DFT results

## LaGa2 in P6/mmm
r2SCAN meta-GGA results
incompressibility: 73 GPa

## Cu3Al in Pmmn
r2SCAN meta-GGA results
reflectance R at λ = 555 nm: 70 %
polarization contrast in reflectance at 555 nm: 23 points

## CaCu3Fe2Sb2O12 in Pn-3
Boltzmann equation in r²SCAN+U results
remark: without scattering by spins
r2SCAN+U Boltzmann-transport phonon thermal conductivity anisotropy factor (highest/lowest direction) at T = 300 K: 1.00
r2SCAN+U BTE phonon thermal conductivity κ_ph in the direction of poorest heat conduction at 300 K: 8.25 W m⁻¹ K⁻¹
average lattice thermal conductivity at 300 K from the Boltzmann transport equation with r2SCAN+U: 8.25 W m⁻¹ K⁻¹
average lattice thermal conductivity at 300 K for a grain size of 20 nm (r2SCAN+U): 3.03 W m⁻¹ K⁻¹

## CsMoO2F3 in Imma
HSE06 hybrid DFT results
volume: 19.2 Å3/atom
lab value: volume = 17.89 Å³/atom (diffraction)

## full-Heusler Co2MnGa
phonons alone in PBEsol, with the spins held in order, at 300 K results
electron-phonon resistivity ρ_e-ph at T = 300 K: 28.22 micro-ohm cm
lab value: resistivity = 130 μΩ cm (L2_1 full Heusler, single crystal, 290 K, electrical transport)

## MgAl2GeN4 in Pmn21
the Wannier-Mott model (on r²SCAN's masses and permittivity) results
remark: by the Wannier-Mott model
calculated binding energy of the exciton associated with the optical gap: 0.14 eV

## Sb2Se2S in R-3m, no spin
HSE06+D3 results
ΔE_f: -0.26 eV/atom

## NbTe4 in P4/ncc
r²SCAN+rVV10 results
magnetic moment per atom: 0.00 μ_B/atom

## beta-Ge3N4 in P63/m
DD-RSH-CAM with spin-orbit coupling results
calculated energy gap: 4.33 eV

## beta-NiAs2
r²SCAN, with independent particles results
extinction coefficient k of the film at 193 nm: 1.96
thin-film refractive index (n) at λ = 193 nm: 1.32
thickness for OD 3 at 193 nm: 56 nm

## SrCuScTe3 in Pnma
r2SCAN meta-GGA results
ΔE_f: -1.30 eV/atom

## ZnBe3Te4 in P-43m
derived from AMSET without the carriers' screening of phonons (r²SCAN's bands fitted to HSE06's, with spin-orbit coupling), and from the phonons' Boltzmann equation (r²SCAN+rVV10) results
figure of merit zT at 600 K and optimal electron doping, with κ_l scaled from its 300 K value: 0.158

## CdGe2O5 in P-1
r2SCAN meta-GGA results
static ε_r: 13.0

## ZrGe2O6 in P42/mnm, temperature: 300, grain: 20
Boltzmann equation in r²SCAN+rVV10 results
mean κ_lat at T = 300 K obtained by solving the phonon Boltzmann equation with r2SCAN force constants: 9.89 W m⁻¹ K⁻¹
lattice thermal conductivity along the least conductive direction at 300 K (BTE, r2SCAN): 9.15 W m⁻¹ K⁻¹
κ_L,max/κ_L,min at 300 K (r2SCAN, BTE): 1.24
average phonon linewidth-to-frequency ratio at 300 K from the Boltzmann transport equation with r2SCAN: 2.22 %
coherence fraction κ_C/(κ_P + κ_C) at 300 K from r2SCAN BTE calculations: 7.84 %
direction-averaged lattice thermal conductivity κ_L for 20 nm grains at 300 K from dispersion-corrected r2SCAN: 5.398 W m⁻¹ K⁻¹

## Ho3Sc2S7 in Cm
r2SCAN meta-GGA results
volume: 21.0 Å3/atom

## ZnGeO3 ilmenite
r2SCAN meta-GGA results
volume: 9.9 Å3/atom